{"compound": "tetragonal Ti₂MoBi", "space_group": "I4/mmm", "method": "r2SCAN", "ΔEf [eV atom⁻¹]": -0.1}
{"compound": "tetragonal TbNiBC", "space_group": "P4/nmm", "system": "interstitial hydrogen atom (Hᵢ)", "method": "r2SCAN", "remark": "4f moments left out", "single-atom hydrogen binding energy in the host [eV]": -0.21, "volume change on inserting one H atom [Å3]": 1.3, "change in total magnetic moment of the cell on adding one H atom [μB]": 0.00}
{"compound": "orthorhombic SiSeS (011) surface", "space_group": "I2₁2₁2₁", "system": "differently terminated", "method": "r2SCAN+rVV10", "specific surface energy [J/m²]": 0.9}
{"compound": "2H-molybdenum(IV) sulfide", "method": "r2SCAN+D4", "ΔEf [eV atom⁻¹]": -1.0, "expt.": "formation enthalpy -271.8 kJ/mol (molybdenite, 298.15 K)"}
{"compound": "tetragonal Lu₃Y₂Pt₂Pb", "space_group": "I4̄2m", "method": "r2SCAN", "crystal density [g/cm^3]": 10.75, "ΔE vs. competing phases [meV atom⁻¹]": 55, "cohesion energy [eV atom⁻¹]": 5.38, "Fermi-level density of states [per eV per atom]": 0.89}
{"compound": "orthorhombic LuSI", "space_group": "Pmmn", "method": "rev-vdW-DF2", "computed electronic band gap [eV]": 2.4}
{"compound": "orthorhombic GdNiGe₃", "space_group": "Cmmm", "method": "r2SCAN", "maximum local magnetic moment [μB]": 7.09, "volume magnetization μ0M [T]": 0.00, "magnitude of the spin polarisation P at the Fermi energy [%]": 0.0, "energy of the lowest non-ferromagnetic order relative to the ferromagnetic state [meV per magnetic atom]": -6}
{"compound": "Si: silicon with 2 Si removed, in charge state +1, structure 5427f2", "method": "PBEsol", "E_rel (start = 0) [eV]": -1.27}
{"compound": "TMS–NHMe at a process temperature of 200 °C", "method": "B3LYP-D3(BJ)", "transition-state (TS) energy for the reaction on oxide [eV]": 0.40, "energy change for the reaction on oxide [eV]": -0.82}
{"compound": "orthorhombic CsNbB₂O₆", "space_group": "Pmn2₁", "method": "HSE06", "computed electronic band gap [eV]": 4.8}
{"compound": "chalcopyrite silver aluminum disulfide", "space_group": "I4̄2d", "method": "r2SCAN", "volume per atom [Å³/atom]": 21, "expt.": "volume 20.80 Å³/atom (diffraction)"}
{"compound": "hexagonal Y₂B₂Cl", "space_group": "P6̄m2", "method": "PBE", "ΔEf [eV atom⁻¹]": -1.0}
{"compound": "double perovskite Ca₂MgTeO₆", "method": "r2SCAN", "crystal density [g/cm^3]": 4.67, "ΔE vs. competing phases [meV atom⁻¹]": -24, "cohesion energy [eV atom⁻¹]": 5.07}
{"compound": "scheelite-type sodium pertechnetate", "method": "HSE06", "computed electronic band gap [eV]": 4.2}
{"compound": "Ge, doped with 10^19.92 cm⁻³ Ga and 10^20 cm⁻³ Sn, grown at 900 °C with 10^−6 bar of hydrogen", "method": "r2SCAN", "base-10 logarithm of the hole concentration per cm³": 19.92, "acceptor energy level [eV]": 0.00847, "supersaturation in energy terms [eV]": -0.376}
{"compound": "orthorhombic La₂Ir₂Ga", "space_group": "Cmce", "method": "r2SCAN", "total magnetic moment per atom [μB/atom]": 0.0}
{"compound": "SnGeO2", "space_group": "C2", "method": "vdW-DF3-opt2", "ΔEf [eV atom⁻¹]": -1.4}
{"compound": "cubic barium zinc tungstate (Ba₂ZnWO₆)", "space_group": "Fm3̄m", "method": "r2SCAN", "volume per atom [Å³/atom]": 13, "expt.": "volume 13.37 Å³/atom (diffraction)"}
{"compound": "tetragonal Ce₃Ni₄Si₄", "space_group": "I4/mmm", "method": "r2SCAN", "ΔEf [eV atom⁻¹]": -0.8}
{"compound": "hexagonal Sc₄O₄SeS", "space_group": "P6₃/mmc", "method": "r2SCAN+rVV10", "crystal density [g/cm^3]": 4.27, "ΔE vs. competing phases [meV atom⁻¹]": 4, "cohesion energy [eV atom⁻¹]": 6.74}
{"compound": "rhombohedral Sr₂Y₂Cu₁₃ (0001) surface", "space_group": "R3̄m", "method": "PBE", "specific surface energy [J/m²]": 0.2}
{"compound": "rhombohedral LiCuNb₂S₄", "space_group": "R3̄m", "method": "r2SCAN", "crystal density [g/cm^3]": 4.72, "ΔE vs. competing phases [meV atom⁻¹]": 44, "cohesion energy [eV atom⁻¹]": 4.98}
{"compound": "InSnO3F", "space_group": "P42/m", "method": "r2SCAN", "crystal density [g/cm^3]": 6.51, "cohesion energy [eV atom⁻¹]": 4.56}
{"compound": "rhombohedral Na₂Ca₃S₄", "space_group": "R3̄m", "method": "r2SCAN", "crystal density [g/cm^3]": 2.38, "ΔE vs. competing phases [meV atom⁻¹]": 45, "cohesion energy [eV atom⁻¹]": 4.27}
{"compound": "orthorhombic thallium magnesium chloride (TlMgCl₃)", "space_group": "Pnma", "system": "ion: Mn2+", "method": "a hybrid's calculation of manganese's light (HSE06 ΔSCF on r2SCAN+U's structure, scaled to measurement)", "Mn²⁺ emission energy [eV]": 1.82}
{"compound": "orthorhombic Ca₂TiS₄", "space_group": "Cmmm", "method": "PBEsol", "ΔEf [eV atom⁻¹]": -1.8}
{"compound": "monoclinic ThP₂ (011) surface", "space_group": "P2₁/m", "method": "r2SCAN+rVV10", "work function [eV]": 3.0}
{"compound": "tetragonal potassium palladium(II) chloride (K₂PdCl₄)", "space_group": "P4/mmm", "method": "r2SCAN+rVV10", "ΔEf [eV atom⁻¹]": -1.7, "expt.": "formation enthalpy -1095 kJ/mol, or -1.621 eV/atom (298.15 K)"}
{"compound": "monoclinic Ca₃La₈N₉H₂ (601) surface", "space_group": "C2/m", "method": "r2SCAN+rVV10", "specific surface energy [J/m²]": 0.9}
{"compound": "orthorhombic K₂ZnTe₂", "space_group": "Ibam", "method": "r2SCAN+rVV10", "volume per atom [Å³/atom]": 35}
{"compound": "surface composed of H–Si–NH–Si–Cl dimers", "method": "PBE", "ΔE(strain + steric) [eV per dimer]": 0.14, "ionization potential [eV]": 4.63}
{"compound": "tetragonal beryllium hydroxide (Be(OH)₂)", "space_group": "P4̄m2", "method": "r2SCAN+rVV10", "ΔEf [eV atom⁻¹]": -1.7, "expt.": "Be(OH)2 (tetragonal): formation enthalpy -903 kJ/mol"}